Task: estimate the DFT (r2SCAN) result for YYb2SbO6 in P21/c, monoclinic.
Answer: volume 13 Å³/atom

Q: What does r2SCAN+rVV10 give for CdGdRbSe3 in Cmcm, orthorhombic?
A: The volume is 30 Å³/atom.

Task: estimate the DFT (r2SCAN) result for Zn2Au3Ag in Cmmm, orthorhombic.
Answer: volume 16 Å³/atom

Q: What does r2SCAN+rVV10 give for YbPSe4 in P-1, triclinic?
A: The volume is 26 Å³/atom.

Q: What does r2SCAN+rVV10 give for AuAgTe2 in C2/m, monoclinic?
A: The volume is 25 Å³/atom.

Q: What does DFT (r2SCAN) give for Ga2Pt2Ba in Fddd, orthorhombic?
A: The volume is 23 Å³/atom.

Task: estimate the r2SCAN+rVV10 result for Ba2GeTe2F2 in P-4m2, tetragonal.
Answer: volume 29 Å³/atom

In the lab, C2H11N9O8 (Cc) shows a volume of 9.11 Å³/atom (100 K, diffraction).
Q: What does r2SCAN+rVV10 give for C2H11N9O8 in Cc, monoclinic?
A: The volume is 9 Å³/atom.

Q: What does DFT (r2SCAN) give for CuIr3Ca2Si4 in P-4m2, tetragonal?
A: The volume is 17 Å³/atom.

In the lab, Pr3Si2S8I (C2/c) shows a volume of 23.64 Å³/atom (diffraction).
Task: estimate the DFT (r2SCAN) result for Pr3Si2S8I in C2/c, monoclinic.
Answer: volume 25 Å³/atom

Q: What does r2SCAN+rVV10 give for Tl3GeF7 in Cm?
A: The volume is 18 Å³/atom.

Q: What does DFT (r2SCAN) give for ZnMg2Ba in Cmcm, orthorhombic?
A: The volume is 30 Å³/atom.

Q: What does r2SCAN+U give for Bi4MnFe3O12 in P1?
A: The volume is 13 Å³/atom.

Task: estimate the DFT (r2SCAN) result for ZrCo2Sn2 in Pmmn.
Answer: volume 18 Å³/atom

Task: estimate the r2SCAN+rVV10 result for Y2GeCl8 in C2/m, monoclinic.
Answer: volume 25 Å³/atom

When MoF6 (Pnma) is measured, the volume is 14.16 Å³/atom (diffraction).
Q: What does r2SCAN+rVV10 give for cubic MoF6?
A: The volume is 18 Å³/atom.

Task: estimate the DFT (r2SCAN) result for AuAg2Cu in P4/nmm, tetragonal.
Answer: volume 16 Å³/atom

Experimentally, GaAuMg (P-62m) has a volume of 17.62 Å³/atom (296 K, diffraction).
Q: What does DFT (r2SCAN) give for GaAuMg in F-43m, cubic?
A: The volume is 20 Å³/atom.

Task: estimate the DFT (r2SCAN) result for RuSr2K3O6 in C2/m, monoclinic.
Answer: volume 16 Å³/atom

As measured, MoMnBa2O6 (Fm-3m) has a volume of 13.69 Å³/atom (diffraction).
Task: estimate the r2SCAN+U result for double perovskite MoMnBa2O6.
Answer: volume 14 Å³/atom

Q: What does DFT (r2SCAN) give for Zn4AgPd3 in Pmmm, orthorhombic?
A: The volume is 14 Å³/atom.

Task: estimate the DFT (r2SCAN) result for YScNiRu in P4mm.
Answer: volume 18 Å³/atom

Task: estimate the DFT (r2SCAN) result for Ti3AlCa4Si4O19F in P-1, triclinic.
Answer: volume 11 Å³/atom

Q: What does DFT (r2SCAN) give for Zr6Sb2N in C2/m?
A: The volume is 20 Å³/atom.